Ru2AsS (Pmm2) by PBEsol -> volume 15.2 Å³/atom
GeSiO4 (Cmmm) by rigid-ion Morse (force field) -> volume 8.9 Å³/atom
Rb2SnBrClI4 (I4mm, no. 107), fixed Cs2SnBrClI4 cell by r2SCAN+D3(BJ) (remark: doubtful) -> hole mass (harmonic mean over directions) 0.808 m_e
MoGaAs (I4mm, no. 107) by PBEsol -> formation energy -0.26 eV/atom
WTaS2Se2 (P-6m2, no. 187) by PBE+D3(BJ) -> lattice constant a 3.283 Å, lattice constant c 12.41 Å, density 8.409 g/cm³, mean distance to the nearest neighbour 2.502 Å, shortest distance from S to its first shell of neighbours 2.436 Å, longest distance from S to its first shell of neighbours 2.436 Å
Ti3Se2O4 (C2, no. 5), biaxially strained by -3% in the (001) plane by PBE -> volume 24.5 Å³/atom
LiBiZr2O6 (P4/mmm, no. 123) by PBE -> mean electron effective mass 0.46 m_e
cubic BiAlO3, at 2.5 GPa by PBE -> volume 10.8 Å³/atom
monoclinic HfO2, +1.5% (001) biaxial strain, out-of-plane dimension fixed by HSE06@PBE -> theoretical smallest direct gap 5.936 eV; vs experiment: unstrained HfO2 (monoclinic, P21/c): smallest direct gap = 5.61 eV (powder, 300 K, diffuse reflectance)
MoS2 (R3m), on the lattice of MoSe2 by HSE06@PBE -> theoretical band gap 1.04 eV
MnGa4 (Im-3m, no. 229), uniaxially strained by -2% along [110] by CHGNet 0.3.0 (machine-learned potential) -> energy relative to the unstrained cell 1.031 meV/atom, uniaxial stress, positive in tension -1.044 GPa
K3Cl2Br (I4/mmm) by PBE -> volume 34.2 Å³/atom
MoN (P63/mmc, no. 194), uniaxially strained by -0.8% along [11-20] by SevenNet-0 (machine-learned potential) -> energy relative to the unstrained cell 0.507 meV/atom, uniaxial stress, positive in tension -2.027 GPa
Mn3Ni3SbP2 (P-6, no. 174), biaxially strained by +1.2% in the (0001) plane by PBE -> density of states within about 0.2 eV of the Fermi level 0.747 states/eV per atom, spin polarisation near the Fermi level -44.80 %, largest spin moment on one atom 2.429 μB, energy relative to the unstrained cell 2.512 meV/atom, mean in-plane stress, positive in tension 2.431 GPa
Hf2Fe3Si (P63/mmc, no. 194) by PBE -> theoretical gap between filled and empty bands at the mesh's k-points, which can be wider than the band gap (0 if under 0.1 eV) 0.00 eV
Sr2ZrTiO6 (P4mm, no. 99), at 2 GPa by PBEsol -> lattice constant a 5.618 Å, lattice constant c 4.082 Å, density 5.289 g/cm³, mean distance to the nearest neighbour 2.076 Å, shortest distance from O to its first shell of neighbours 1.818 Å, longest distance from O to its first shell of neighbours 2.080 Å
ReSSe (R3m, no. 160) by revTPSS -> density of states within about 0.2 eV of the Fermi level 0.673 states/eV per atom, mean Fermi velocity 3.611 10⁵ m/s
LuAg2NiO4 (C2/m) by SevenNet-0 (machine-learned potential) -> shear modulus (Hill average) 23.44 GPa, Young's modulus (Hill average) 65.32 GPa, Poisson's ratio (Hill average) 0.393, longitudinal speed of sound in a polycrystal 4.193 km/s, transverse speed of sound in a polycrystal 1.758 km/s, elastic Debye temperature 245.3 K
Y2Zr2O7 (Fd-3m) by r2SCAN -> mean electron effective mass 0.75 m_e
In4TeSeS2 (P3m1, no. 156), P3m1 atomic arrangement with 12% mixed pairs by PBE+D3(BJ) -> volume 29.2 Å³/atom
GdOF (Fddd, no. 70) by PBE+U -> formation energy -4.12 eV/atom; vs experiment: GdOF (R-3m): formation enthalpy = -1201 kJ/mol (powder, 298 K, oxide melt drop solution calorimetry)
Si5C (I-4m2, no. 119), uniaxially strained by +1% along [001] by revTPSS -> density of states within about 0.2 eV of the Fermi level 0.058 states/eV per atom
MnBi (P63/mmc), +1.2% biaxial strain in the (0001) plane by SevenNet-l3i5 (machine-learned potential) -> volume 23.6 Å³/atom; vs experiment: unstrained MnBi (P63/mmc): volume = 24.50 Å³/atom (diffraction)
ordered GeS0.5Se0.5, freestanding sheet, +2% in-plane biaxial strain by WC (remark: without LO-TO splitting) -> highest zone-center phonon frequency 313 cm-1
CoNiSi2 (Pmc21, no. 26), at 12 GPa by r2SCAN -> density of states within about 0.2 eV of the Fermi level 0.284 states/eV per atom
TaPt3S2Se6 (Pm, no. 6) by PBE+D3(BJ) (remark: doubtful) -> density of states within about 0.4 eV of the Fermi level 0.256 states/eV per atom
AlTaC2 (P3m1, no. 156) by rSCAN (remark: doubtful: it includes the strain energy of another functional's geometry) -> formation energy -0.12 eV/atom
Cs4SnS4 (P-43m, no. 215), uniaxially strained by -0.75% along [110] by PBE -> density 3.588 g/cm³, mean distance to the nearest neighbour 2.928 Å, shortest distance from S to its first shell of neighbours 2.437 Å, longest distance from S to its first shell of neighbours 2.438 Å, mean transverse strain 0.244 %
W2Mo2SeS7 (Cm, no. 8) by PET-OMat-S+D3(BJ) (machine-learned potential) -> bulk modulus 59 GPa
ZrSnHf2Si4O16 (Immm, no. 71), -3.6% (001) biaxial strain, out-of-plane dimension fixed by PBE -> mean distance to the nearest neighbour 1.813 Å, shortest distance from Hf to its first shell of neighbours 2.016 Å, longest distance from Hf to its first shell of neighbours 2.035 Å
Pb6O (P-31c, no. 163), biaxially strained by -1% in the (0001) plane by MACE-MPA-0 (machine-learned potential) -> energy relative to the unstrained cell 0.832 meV/atom, mean in-plane stress, positive in tension -0.488 GPa
NbO2 (I41/amd), -1.5% biaxial strain in the (001) plane by PBEsol -> lattice constant a 3.942 Å, lattice constant c 8.751 Å, density 6.101 g/cm³, mean distance to the nearest neighbour 1.971 Å, shortest distance from Nb to its first shell of neighbours 1.971 Å, longest distance from Nb to its first shell of neighbours 2.150 Å; vs experiment: unstrained NbO2 (tetragonal, I41/a): density = 5.9 g/cm³ (theoretical density)